Computed values

Task: estimate the HSE06 result for V2O5 (Fdd2).
Answer: theoretical smallest direct band-gap energy E_g,dir 4.36 eV
When V2O5 (Pmmn) is measured, the smallest direct gap is 2.3 eV (powder, diffuse reflectance).

Task: estimate the r2SCAN result for hexagonal ThPdSn (P63mc, #186).
Answer: theoretical smallest direct band-gap energy E_g,dir 0.50 eV

Task: estimate the HSE06 result for rhombohedral TlSmTe2 (R-3m, #166) (remark: 4f levels left out).
Answer: theoretical smallest direct band-gap energy E_g,dir 1.84 eV

Task: estimate the HSE06 result for monoclinic PdRhTe2I2 (C2/m, #12).
Answer: theoretical smallest direct band-gap energy E_g,dir 0.66 eV

Q: What does PBE give for SrCuMn2O6 (C2/m)?
A: The theoretical smallest direct band-gap energy E_g,dir is 0.89 eV.

Q: What does HSE06 give for FrSrSb (P4/nmm)?
A: The theoretical smallest direct band-gap energy E_g,dir is 1.75 eV.

Q: What does HSE06 give for Rb2KNa3As2 (Pn-3m)?
A: The theoretical smallest direct band-gap energy E_g,dir is 1.01 eV.

Task: estimate the PBE result for hexagonal LiCaP (P-62m, #189).
Answer: theoretical smallest direct band-gap energy E_g,dir 1.40 eV

Task: estimate the HSE06+D3 result for monoclinic CsTlO2 (C2/c, #15).
Answer: theoretical smallest direct band-gap energy E_g,dir 2.28 eV, ρ 7.22 g/cm3 and signed distance to the hull of all other phases (positive above) -15 meV/atom

Task: estimate the r2SCANh result for cubic ordered Ba0.25Sr0.75S (Pm-3m, #221).
Answer: theoretical smallest direct band-gap energy E_g,dir 3.34 eV, ρ 3.76 g/cm3 and signed distance to the hull of all other phases (positive above) 29 meV/atom

Q: What does r2SCAN+U give for monoclinic Mg4Mn5(AsO4)6 (P21/c, #14)?
A: The theoretical smallest direct band-gap energy E_g,dir is 2.65 eV.

Q: What does HSE06 give for hexagonal strontium oxide (SrO) (P63/mmc, #194)?
A: The theoretical smallest direct band-gap energy E_g,dir is 4.83 eV.
In experiments on SrO (NaCl type, Fm-3m), the smallest direct gap is 5.79 eV (single crystal, 2 K, direct gap at X point).